Crystal; Symmetry; System; measured; Theory; Remark; Result
Ag; Fm-3m; +3% shear strain between [001] and [110]; -; r2SCAN; doubtful; energy difference ΔE with respect to the unstrained lattice 0.782 meV per atom
half-Heusler YNiSb; -; uniaxially strained by +3% along [001], zero transverse strain; -; PET-OMat-S (machine-learned potential); -; "energy difference ΔE with respect to the unstrained lattice 10.51 meV per atom; uniaxial stress (tension positive) 4.974 GPa"
α-Ta2C; P-3m1; P = 9 GPa; Ta2C (P-3m1) at ambient pressure: volume = 13.77 Å³/atom (293 K, diffraction); MACE-MPA-0 (machine-learned potential); -; atomic volume 13.4 Å3/atom
Ru3OsAl8; Immm; -; -; PBEsol; -; "crystal density 7.160 g cm⁻³; average nearest-neighbour interatomic distance 2.584 Å; unit cell dimension a 4.428 Å; b 8.388 Å; c 8.856 Å; mean separation ⟨d⟩ between osmium and its 14 closest neighbors 2.783 Å"
B1 TaC; -; P = 16 GPa; TaC (Fm-3m) at ambient pressure: plasma energy = 7.9 eV (fit to optical phase data); PBEsol; -; "average DOS within approximately ±0.2 eV of the Fermi level 0.298 states/eV per atom; average Fermi velocity 9.944 10⁵ m/s; direction-averaged Drude plasma frequency 8.533 eV; mean ρ0 × λ over crystal directions 6.768 10⁻¹⁶ Ω m²"
blue gold (AuIn2); -; (001)-plane biaxial strain: -0.8%; -; r2SCAN; -; "average DOS within approximately ±0.2 eV of the Fermi level 0.327 states/eV per atom; average Fermi velocity 12.13 10⁵ m/s; energy difference ΔE with respect to the unstrained lattice 0.184 meV per atom; average in-plane stress (tensile positive) -0.402 GPa"
CdZnS2; R3m; -; -; HSE06@PBE; -; calculated Eg^dir 2.381 eV
delafossite CuAlO2; R-3m; (0001)-plane biaxial strain: +0.5%; unstrained CuAlO2 (delafossite, R-3m): highest zone-centre phonon = 767 cm⁻¹ (powder, Raman spectroscopy); PBEsol; without LO-TO splitting; ω_max(Γ) 753 cm^-1